Computed values

| crystal | space group | case | method | remark | result | measured |
|---|---|---|---|---|---|---|
| SnSeS4 | P2/m, monoclinic | - | rVV10 | - | volume per atom 23 Å³/atom | - |
| wurtzite beryllium selenide | - | - | PBEsol | without LO-TO splitting | highest phonon wavenumber at q = 0 (without LO–TO splitting) 564 cm-1 | BeSe (F-43m): highest zone-centre phonon = 501 cm⁻¹ (film, Raman scattering) |
| Hf2ZrS2Se4 | P3m1 | - | MN15 | - | calculated band gap 2.4 eV | - |
| Zn2Mg3Te5 | I-4m2 | - | PET-OMAD-S+D3(BJ) (machine-learned potential) | without LO-TO splitting | highest phonon wavenumber at q = 0 (without LO–TO splitting) 308 cm-1 | - |
| WTe3Se8 | R-3m | at 1 GPa | LDA | doubtful | D(E) averaged from about 0.4 eV below to about 0.4 eV above EF 0.382 states/eV per atom | - |
| Be2SnZn2Te5 | Imm2, orthorhombic | - | PBEsol | without LO-TO splitting | highest phonon wavenumber at q = 0 (without LO–TO splitting) 489 cm-1 | - |
| wurtzite zinc telluride | P63mc, hexagonal | under +2.25% shear between [1-100] and [11-20] | GLLB-SC | - | calculated smallest valence-to-conduction band gap at the same k-point 1.912 eV | ZnTe (P63mc): band gap = 2.3 eV (nanostructure, micro-photoluminescence of single nanowires at room temperature) |
| Ag2ZnPbTe4 | I-42m | - | PBEsol | - | C33 53.29 GPa; C44 17.86 GPa; Poisson's ratio νH in the Hill approximation 0.379; vL (polycrystal) 3.057 km s⁻¹; transverse sound velocity vt of the polycrystalline aggregate 1.350 km s⁻¹; θD from the mean sound velocity 142.9 K | - |
| InGa2S2Se | Cm, monoclinic | - | rVV10 | - | conduction-band effective mass 0.22 m_e | - |
| InAgZn | P-6m2 | - | r²SCAN | - | D(E) averaged from about 0.2 eV below to about 0.2 eV above EF 0.276 states/eV per atom; average electron speed at the Fermi level 12.01 10⁵ m/s | - |
| Mg3Cd | Fm-3m, cubic | - | HSE06 | - | enthalpy of formation 0.0 eV per atom | Mg3Cd (P63/mmc): formation enthalpy = -22.6 kJ/mol (298 K) |
| GeSi13 | R3m | - | r2SCAN+rVV10 | - | volume per atom 20 Å³/atom | - |